DFT results

DFT (r2SCAN) run on LaNaOSe (R3m), (11-20) face, 6.0 Å film finished: E_vac − E_VBM = 4.41 eV
PET-OMat-S (machine-learned potential) run on C₃Hf₄N (Pm-3m) finished: volume = 12.3 Å3/atom
DFT (PBE) run on B₂NbSc (Pmn2₁), (100) face, 7.9 Å film finished: E_vac − EF = 3.51 eV
HSE06@PBE run on PdSeO3 (P21/m), sheet, 2 layers finished: theoretical band-gap energy = 2.53 eV; vs experiment: PdSeO3 (P21/m): optical gap = 2.71 eV (nanostructure, 2 layers, UV-vis absorption)
hybrid DFT (HSE06) run on Hg2SSe (P3m1), Bi substituting for S (site 1 of 2), 1 in 8 (remark: doubtful) finished: total spin magnetic moment of the cell = 1 μB, largest local spin magnetic moment μ_spin = 0.209 μB
DFT (PBEsol) run on GaIn₄Sb₅ (Cm) finished: lattice parameter along the a axis = 7.888 angstrom, b-axis length = 4.554 angstrom, c lattice constant = 18.79 angstrom
MACE-MPA-0 (machine-learned potential) run on AlGa₂InS₆ (R3), neutral In_Ga (site 1 of 2), 30-atom cell, from the pure elements finished: E_f = -0.03 eV
AM05 run on MgZn3O4 (Amm2), Cu substituting for Zn (site 1 of 2), 1 in 12 (remark: doubtful: it includes the strain energy of another functional's geometry) finished: substitutional energy = 2.83 eV